Crystal, Space group, System, expt., Functional, Remark, Result
K6Hg3O, C2/m, at 3 GPa, -, r2SCAN meta-GGA, -, unit-cell edge length a 14.15 Å; cell parameter along the b axis 7.241 Å; c-axis lattice parameter 5.758 Å; crystal density 4.832 g/cm³; avg. NN distance r_NN 2.632 Å; shortest Hg–neighbor distance in the first coordination shell 2.798 Å
hexagonal FeGa2Si, P63/mmc, "(0001) biaxial strain, ε = -3.6%", -, HISS, -, cell volume per atom 12.3 Å3/atom
monoclinic TiRh2, P2/m, -, -, HSE06 hybrid DFT, -, cell volume per atom 14.1 Å3/atom
monoclinic MgAg2Al2, C2/m, "+3.6% equibiaxial strain in (001), other strain components zero", -, DFT (PBEsol), -, mean density of states in a window of roughly ±0.2 eV centred on E_F 0.250 states/eV per atom; half-trace of the in-plane stress tensor (compression negative) 6.582 GPa
trigonal Ca2CN2F2, P-3m1, -, -, PET-MAD-S 1.6 (machine-learned potential), -, bulk modulus 77 GPa
Ca2MgZn3, R-3m, -, -, HSE06 hybrid DFT, -, bulk modulus 39 GPa
tetragonal LaAgSb2, P4/nmm, -, "a = 4.391, c = 10.848 Å (tetragonal ZrCuSi2-type, powder XRD)", r2SCAN meta-GGA, -, crystal density 7.568 g/cm³; avg. NN distance r_NN 3.040 Å; unit-cell edge length a 4.403 Å; c-axis lattice parameter 11.10 Å; average Ag-site bond length (4 nearest neighbors) 2.880 Å
hexagonal VSe, P63/mmc, -, -, DFT (PBEsol), not the ground state; without LO-TO splitting, highest phonon wavenumber at q = 0 (without LO–TO splitting) 254 1/cm
Ti6O, P-31m, +1.2% uniaxial strain along [0001], -, r2SCAN-L, -, mean density of states in a window of roughly ±0.2 eV centred on E_F 0.764 states/eV per atom; E_strain 1.576 meV per atom; axial stress under uniaxial loading (tensile positive) 2.796 GPa
tetragonal Fr2AsOCl4F, I4mm, uniaxial [001] strain of -0.8%, -, HSE06 hybrid DFT, -, calculated direct band gap 3.571 eV
tetragonal AgGaS2, -, -, volume 21.30 Å³/atom (diffraction), MACE-MPA-0 (machine-learned potential), -, cell volume per atom 22.2 Å3/atom
Cu2CdSiTe3Se, Cm, -, -, r2SCAN meta-GGA, -, orientationally averaged effective hole mass (harmonic average) 0.216 m₀